Cu2ZnSnS4 (Aem2) was studied in r²SCAN, where its density equals 4.550 g/cm³, its mean distance to the nearest neighbour equals 2.296 Å, its lattice constant a equals 7.684 Å, its lattice constant b equals 7.745 Å and its lattice constant c equals 10.78 Å. As measured, Cu2ZnSnS4 (kesterite, I-4) has a density of 4.56 g/cm³.

Within PET-OMAD-S (machine-learned potential), Mg4LaZn (Pmma) is found to have a bulk modulus of 40 GPa.

Within PET-OMAD-S (machine-learned potential), Ca8Mg5Zn (Cmmm, orthorhombic) is found to have a volume of 31.1 Å³ per atom.

Within r²SCAN, Mn2Pd4InBi (R-3m, rhombohedral) is found to have a formation energy of -0.43 eV per atom.

Fe3CoPt2Ni2 (Pmmm) was studied in EAM (force field), where its volume equals 11.7 Å³ per atom.

Pb2Hf2ZrO8 (C2/m, monoclinic) was studied in HSE06+BSE, where its median energy of the optical transitions equals 6.614 eV.

Within MACE-MPA-0 (machine-learned potential), FePd2PtNi4 (Pm, monoclinic) is found to have a shear modulus (Hill average) of 80.48 GPa, a Young's modulus (Hill average) of 212.4 GPa, a highest zone-centre vibration of the computed cell of 241.1 cm⁻¹, an energy relative to the Pmmm order of 5.152 meV/atom, a Poisson's ratio (Hill average) of 0.320 and a longitudinal speed of sound in a polycrystal of 5.205 km/s.

Within WC, CsAgBr2I (I4/mmm, tetragonal) (remark: doubtful: it includes the strain energy of another functional's geometry) is found to have a formation energy of -0.99 eV per atom.

Within r²SCAN, inverse Heusler Mn2CoSi (F-43m) (remark: doubtful) is found to have a formation energy of -0.34 eV per atom.

Within HSE, Sr2CaBi2 (Cmc2_1, orthorhombic) (remark: doubtful: it includes the strain energy of another functional's geometry) is found to have a formation energy of -1.01 eV per atom.

CdAl2O4 (Imma, orthorhombic) (under biaxial strain of +3% in the (001) plane) was studied in GGA-PBEsol, where its volume equals 10.9 Å³ per atom.

RbPbP (P6_3mc, hexagonal) was studied in PET-MAD-S 1.6+D3(BJ) (machine-learned potential), where its formation energy equals -0.41 eV per atom.

Y3Pt2Ni3 (P-62m, hexagonal) was studied in r²SCAN, where its density equals 9.387 g/cm³, its mean distance to the nearest neighbour equals 2.632 Å, its lattice constant a equals 6.540 Å, its lattice constant c equals 3.978 Å and its mean distance from the Ni site to its 12 nearest neighbours equals 3.029 Å.

BiTe (F-43m, cubic) was studied in rSCAN, where its volume equals 46.6 Å³ per atom. Experimentally, BiTe (P-3m1) has a volume of 33.94 Å³/atom (diffraction).

Y2Pt4ZnGa3 (P-4m2, tetragonal) (-3.6% [110] uniaxial strain, lateral dimensions fixed) was studied in SevenNet-0 (machine-learned potential), where its energy relative to the unstrained cell equals 13.52 meV/atom and its uniaxial stress, positive in tension equals -6.905 GPa.

Within GGA-PBEsol, Co3PdNi4 (C2/m, monoclinic) (under biaxial strain of -1% in the (100) plane) is found to have a lattice constant a of 7.999 Å, a lattice constant b of 3.464 Å, a lattice constant c of 6.955 Å, a density of 9.898 g/cm³, a mean distance to the nearest neighbour of 2.421 Å and a shortest distance from Pd to its first shell of neighbours of 2.516 Å.

Within r²SCAN, TaMn2AlB4 (Pmmm, orthorhombic) is found to have a density of states within about 0.2 eV of the Fermi level of 0.442 states/eV per atom, a spin polarisation near the Fermi level of -61.13 %, a shear modulus (Hill average) of 140.4 GPa, a Young's modulus (Hill average) of 343.4 GPa, a largest spin moment on one atom of 2.451 μB and a Poisson's ratio (Hill average) of 0.223.

Zn2MoO4 (C2/c, monoclinic) (+2.4% uniaxial deformation along [010]) was studied in GGA-PBEsol (remark: doubtful), where its electron effective mass equals 0.46 electron masses.

Within r²SCAN, In3B2AsSb4 (Imm2, orthorhombic) is found to have a volume of 26.5 Å³ per atom.

NbMo3SSe7 (P3m1, trigonal) was studied in r²SCAN, where its density of states within about 0.4 eV of the Fermi level equals 0.217 states/eV per atom.

Within DFT-LDA, Fe5CoNi (Cm) is found to have a magnetic moment of 2.15 μB per atom.

Pb3Hg2S4Se (I-4m2) was studied in r²SCAN, where its electron effective mass equals 0.75 electron masses.

Within HSE12s, TiRuNi2Ge2 (P4mm, tetragonal) (remark: without LO-TO splitting) is found to have a highest zone-center phonon of 330 cm⁻¹.

HgSnBi2 (Fm-3m, cubic) (at 4.5 gigapascals) was studied in HSE, where its calculated band gap equals 0.00 eV.

Zr4Ir7Ge6 (Im-3m, cubic) was studied in PET-OMat-S (machine-learned potential), where its bulk modulus equals 194 GPa.

InAlO3 (R3c, rhombohedral) ((10-10) in-plane biaxial strain of -3%, no out-of-plane cell relaxation) was studied in HSE, where its calculated smallest direct gap equals 4.339 eV.

Within MS0, CoPt7Si2 (I4/mmm, tetragonal) (remark: doubtful: it includes the strain energy of another functional's geometry) is found to have a formation energy of -0.52 eV per atom.

Within GGA-PBEsol, MoFe3B4 (P-1, triclinic) is found to have a volume of 8.5 Å³ per atom.

Within PBEsol+DMFT, Hf2Mn4Al3 (P-3m1, trigonal) (in the unit cell of Ti2Mn4Al3) is found to have a largest lasting moment of a d shell in the paramagnet of 1.022 μB, a largest instantaneous moment of a d shell of 2.083 μB and a mass enhancement of the quasiparticles of 1.960.

W2S2SeTe (P3m1, trigonal) ((0001) in-plane biaxial strain of -3%, no out-of-plane cell relaxation) was studied in r2SCAN+D3(BJ), where its mean distance to the nearest neighbour equals 2.466 Å, its shortest distance from Te to its first shell of neighbours equals 2.694 Å and its longest distance from Te to its first shell of neighbours equals 2.694 Å.

Within GGA-PBEsol, Mo3Al2 (P4/mbm, tetragonal) (remark: without LO-TO splitting) is found to have a highest zone-center phonon of 493 cm⁻¹.

Ca3Sc3Sn2TaO14 (P321, trigonal) was studied in HSE, where its calculated band gap equals 4.70 eV.